Computed values

W4Ti3 in R3m, #160
functional: r2SCAN
volume: 16.0 Å³ per atom

Sc2Si in P63/mmc, #194
functional: HSE12+SOC
volume: 18.9 Å³ per atom

LaAgTe in P4/nmm, #129
functional: HSE06
volume: 29.8 Å³ per atom

Pt2AgGa in Fmmm, #69
functional: PET-OMat-S (machine-learned potential)
volume: 15.8 Å³ per atom

stannite copper cadmium tin selenide in I-42m, #121
functional: r2SCAN+D3(BJ)-ATM
volume: 24.2 Å³ per atom
experimental value: volume 24.26 Å³/atom (diffraction)

PtSi2 in Pnnm, #58
functional: PBEsol
volume: 15.8 Å³ per atom

BaZnO2 (barium zinc oxide) in P3121, #152
functional: PET-OMat-S (machine-learned potential)
volume: 17.6 Å³ per atom
experimental value: volume 17.00 Å³/atom (diffraction)

Hf4SiC2As in P-6m2, #187
functional: r2SCAN+SOC
volume: 15.6 Å³ per atom

MgZnO2 in P4/mmm, -1.5% uniaxial strain along [110]
functional: rigid-ion Morse (force field)
volume: 9.2 Å³ per atom

In2SnGeSe4 in P2/m
functional: MACE-MPA-0 (machine-learned potential)
volume: 25.7 Å³ per atom

V2Ir3 in Immm, at 12 GPa
functional: HSE06
volume: 13.2 Å³ per atom

TlCu3SeS in C2/m, #12
functional: HISS
volume: 19.5 Å³ per atom